Compound & Space group & Case & experimental value & Theory & Result \\
\hline
rhombohedral bismuth ferrite & R3c & (0001) in-plane biaxial strain of -1% & unstrained BiFeO3 (R3c): density = 8.4 g/cm³; unstrained BiFeO3 (rhombohedral R3c): a = 5.58, c = 13.874 Å (powder, XRD Rietveld) & HSE06 & lattice constant a 5.522 angstrom; c-axis lattice parameter 14.05 angstrom; ρ 8.402 g/cc; ⟨d$_{NN}$⟩ 1.999 angstrom; maximum first-shell bond length around oxygen 2.516 angstrom; (0001) out-of-plane strain 0.489 % \\
Al$_3$In$_2$As$_3$P$_2$ & Imm2 & P = 2 GPa & - & r²SCAN & lattice constant a 4.039 angstrom; cell length b 4.039 angstrom; c-axis lattice parameter 28.62 angstrom; ρ 4.248 g/cc; ⟨d$_{NN}$⟩ 2.450 angstrom; minimum first-shell coordination distance d$_{min}$ of P 2.396 angstrom \\
Au2AgNiIn2 & C2 & +3% biaxial strain in the (010) plane & - & r²SCAN & lattice constant a 9.258 angstrom; cell length b 5.096 angstrom; c-axis lattice parameter 5.481 angstrom; ρ 11.77 g/cc; ⟨d$_{NN}$⟩ 2.659 angstrom; minimum first-shell coordination distance d$_{min}$ of Au 2.616 angstrom \\
CN & Pnnm & - & a = 3.935 Å (single crystal, synchrotron single-crystal XRD, on the paper's own axes) & HSE06 & lattice constant a 3.912 angstrom; cell length b 5.262 angstrom; c-axis lattice parameter 2.357 angstrom; ρ 3.562 g/cc; ⟨d$_{NN}$⟩ 1.423 angstrom; minimum first-shell coordination distance d$_{min}$ of C 1.423 angstrom \\
SnCsTeS$_2$ & P1 & - & - & r²SCAN & lattice constant a 7.181 angstrom; cell length b 7.781 angstrom; c-axis lattice parameter 7.919 angstrom; ρ 3.954 g/cc; ⟨d$_{NN}$⟩ 2.658 angstrom \\
NbHfC$_2$ & R$\bar{3}$m & (11$\bar{2}$0) in-plane biaxial strain of +2% & - & r²SCAN & lattice constant a 3.258 angstrom; c-axis lattice parameter 16.13 angstrom; ρ 10.08 g/cc; ⟨d$_{NN}$⟩ 2.278 angstrom; minimum first-shell coordination distance d$_{min}$ of C 2.266 angstrom; maximum first-shell bond length around carbon 2.343 angstrom \\
Ir5Ni & P4/mmm & - & - & r²SCAN & lattice constant a 2.710 angstrom; c-axis lattice parameter 11.12 angstrom; ρ 20.74 g/cc; ⟨d$_{NN}$⟩ 2.641 angstrom; minimum first-shell coordination distance d$_{min}$ of Ni 2.582 angstrom; maximum first-shell bond length around nickel 2.710 angstrom \\
paramontroseite VO2 & Pnma & - & a = 9.446 Å (quoted from Muller and Joubert, on the paper's own axes), density = 4 g/cm³ (paramontroseite, orthorhombic) & r²SCAN & lattice constant a 9.285 angstrom; cell length b 2.835 angstrom; c-axis lattice parameter 4.808 angstrom; ρ 4.353 g/cc; ⟨d$_{NN}$⟩ 1.845 angstrom; minimum first-shell coordination distance d$_{min}$ of V 1.835 angstrom \\
Au$_2$MgBa & R$\bar{3}$m & - & - & r²SCAN & lattice constant a 4.716 angstrom; c-axis lattice parameter 16.80 angstrom; ρ 8.554 g/cc; ⟨d$_{NN}$⟩ 2.941 angstrom \\
strontium peroxide (SrO$_2$) & C2/c & - & SrO2 (tetragonal, I4/mmm): density = 4.78 g/cm³ (298 K) & r²SCAN & lattice constant a 7.241 angstrom; cell length b 3.810 angstrom; c-axis lattice parameter 7.446 angstrom; ρ 4.418 g/cc; ⟨d$_{NN}$⟩ 1.844 angstrom; angle between the a and c axes of the conventional cell 118.9 degrees \\
half-Heusler SnCoV & - & - & - & r²SCAN & lattice constant a 5.764 angstrom; ρ 7.929 g/cc; ⟨d$_{NN}$⟩ 2.496 angstrom \\
iridium triantimonide (IrSb$_3$) & Im$\bar{3}$ & (111) in-plane biaxial strain of -1.6% & unstrained IrSb3 (skutterudite, Im-3): a = 9.251 Å, density = 9.35 g/cm³ & r²SCAN & lattice constant a 9.265 angstrom; ρ 9.318 g/cc; ⟨d$_{NN}$⟩ 2.613 angstrom; minimum first-shell coordination distance d$_{min}$ of Ir 2.612 angstrom; maximum first-shell bond length around iridium 2.633 angstrom; (111) out-of-plane strain 1.171 % \\
HfZrTi2As2 & I4mm & at 10 GPa & - & r²SCAN & lattice constant a 3.685 angstrom; c-axis lattice parameter 14.54 angstrom; ρ 8.668 g/cc; ⟨d$_{NN}$⟩ 2.650 angstrom; minimum first-shell coordination distance d$_{min}$ of Hf 2.703 angstrom; maximum first-shell bond length around hafnium 2.772 angstrom \\
Pb$_3$NbTi$_2$Mg$_6$ & C2/m & - & - & r²SCAN & lattice constant a 10.72 angstrom; cell length b 6.079 angstrom; c-axis lattice parameter 7.538 angstrom; ρ 6.463 g/cc; ⟨d$_{NN}$⟩ 3.027 angstrom; angle between the a and c axes of the conventional cell 91.42 degrees \\
AlB6N4P3 & R3m & -1.5% biaxial strain in the (0001) plane & - & r²SCAN & lattice constant a 2.902 angstrom; c-axis lattice parameter 51.03 angstrom; ρ 3.222 g/cc; ⟨d$_{NN}$⟩ 1.668 angstrom; minimum first-shell coordination distance d$_{min}$ of B 1.535 angstrom; maximum first-shell bond length around boron 1.959 angstrom \\
SnHgCu$_2$TeSe$_3$ & Cm & - & - & r²SCAN & lattice constant a 8.440 angstrom; cell length b 8.429 angstrom; c-axis lattice parameter 7.186 angstrom; ρ 6.467 g/cc; ⟨d$_{NN}$⟩ 2.496 angstrom; angle between the a and c axes of the conventional cell 125.5 degrees \\
Hf$_3$Te$_2$ & I4/mmm & (001) in-plane biaxial strain of -0.75% & unstrained Hf3Te2 (I4/mmm): a = 3.684, c = 17.901 Å (cell quoted from ICSD entry 75936) & r²SCAN+D3(BJ) & lattice constant a 3.655 angstrom; c-axis lattice parameter 18.28 angstrom; ρ 10.76 g/cc; ⟨d$_{NN}$⟩ 2.930 angstrom; minimum first-shell coordination distance d$_{min}$ of Te 2.904 angstrom; maximum first-shell bond length around tellurium 3.035 angstrom \\
IrRu$_3$ & P6$_3$/mmc & - & - & r²SCAN & lattice constant a 5.425 angstrom; c-axis lattice parameter 4.287 angstrom; ρ 15.06 g/cc; ⟨d$_{NN}$⟩ 2.652 angstrom; smallest separation between any ruthenium atom and another atom 2.649 angstrom \\
SrMgLaIn & P4mm & - & - & r²SCAN & lattice constant a 4.031 angstrom; c-axis lattice parameter 8.180 angstrom; ρ 4.569 g/cc; ⟨d$_{NN}$⟩ 3.456 angstrom \\
Cs$_2$H$_2$SSe & Pm & - & - & HSE06 & lattice constant a 4.973 angstrom; cell length b 5.543 angstrom; c-axis lattice parameter 7.455 angstrom; ρ 3.118 g/cc; ⟨d$_{NN}$⟩ 2.042 angstrom; average Se nearest-neighbor distance 1.468 angstrom \\
ZnMg$_5$O$_6$ & P$\bar{3}$m1 & P = 5 GPa & - & r²SCAN & lattice constant a 2.950 angstrom; c-axis lattice parameter 14.44 angstrom; ρ 4.315 g/cc; ⟨d$_{NN}$⟩ 2.080 angstrom; minimum first-shell coordination distance d$_{min}$ of O 2.067 angstrom; maximum first-shell bond length around oxygen 2.117 angstrom \\
Hg$_2$BeMgS$_4$ & I$\bar{4}$2m & - & - & r²SCAN & lattice constant a 5.597 angstrom; c-axis lattice parameter 11.09 angstrom; ρ 5.378 g/cc; ⟨d$_{NN}$⟩ 2.281 angstrom \\
CoRhFeSi & F$\bar{4}$3m & - & - & r²SCAN & lattice constant a 5.795 angstrom; ρ 8.388 g/cc; ⟨d$_{NN}$⟩ 2.509 angstrom; minimum first-shell coordination distance d$_{min}$ of Si 2.509 angstrom; maximum first-shell bond length around silicon 2.509 angstrom \\
Cu$_5$Rh & Cmmm & - & - & r²SCAN & lattice constant a 3.687 angstrom; cell length b 10.65 angstrom; c-axis lattice parameter 3.637 angstrom; ρ 9.783 g/cc; ⟨d$_{NN}$⟩ 2.520 angstrom; minimum first-shell coordination distance d$_{min}$ of Rh 2.562 angstrom \\
alpha-magnesium sesquicarbide & - & - & a = 5.279 Å (powder X-ray diffraction, on the paper's own axes), density = 2.21 g/cm³ (X-ray density) & r²SCAN & lattice constant a 5.264 angstrom; cell length b 6.401 angstrom; c-axis lattice parameter 3.718 angstrom; ρ 2.244 g/cc; ⟨d$_{NN}$⟩ 1.671 angstrom \\
CsH$_2$N & Cm & - & CsH2N (tetragonal, P4/nmm): density = 3.7 g/cm³ (298 K) & r²SCAN & lattice constant a 7.319 angstrom; cell length b 5.011 angstrom; c-axis lattice parameter 4.241 angstrom; ρ 3.297 g/cc; ⟨d$_{NN}$⟩ 1.514 angstrom; angle between the a and c axes of the conventional cell 105.4 degrees \\
AgRb$_5$O$_2$Te & P4/mmm & - & - & r²SCAN & lattice constant a 5.657 angstrom; c-axis lattice parameter 9.599 angstrom; ρ 3.756 g/cc; ⟨d$_{NN}$⟩ 2.663 angstrom; mean Rb–neighbor distance (2 nearest neighbors) 2.832 angstrom \\
Sc2N & P63mc & - & - & r²SCAN & lattice constant a 3.225 angstrom; c-axis lattice parameter 10.70 angstrom; ρ 3.581 g/cc; ⟨d$_{NN}$⟩ 2.218 angstrom \\
Ga$_3$MgBa & I$\bar{4}$m2 & - & - & r²SCAN & lattice constant a 4.544 angstrom; c-axis lattice parameter 11.46 angstrom; ρ 5.202 g/cc; ⟨d$_{NN}$⟩ 2.845 angstrom \\
ZnCu$_2$I$_4$ & I$\bar{4}$2m & - & - & r²SCAN & lattice constant a 6.071 angstrom; c-axis lattice parameter 11.91 angstrom; ρ 5.295 g/cc; ⟨d$_{NN}$⟩ 2.616 angstrom \\
Cr$_2$S$_3$Se & P3m1 & P = 4 GPa & - & r²SCAN+D3(BJ) & lattice constant a 3.044 angstrom; c-axis lattice parameter 11.71 angstrom; ρ 4.930 g/cc; ⟨d$_{NN}$⟩ 2.286 angstrom; minimum first-shell coordination distance d$_{min}$ of Cr 2.259 angstrom; maximum first-shell bond length around chromium 2.380 angstrom \\
HfZnCu$_2$S$_4$ & I$\bar{4}$2m & - & - & r²SCAN & lattice constant a 5.450 angstrom; c-axis lattice parameter 10.62 angstrom; ρ 5.256 g/cc; ⟨d$_{NN}$⟩ 2.324 angstrom; minimum first-shell coordination distance d$_{min}$ of S 2.307 angstrom; maximum first-shell bond length around sulfur 2.409 angstrom \\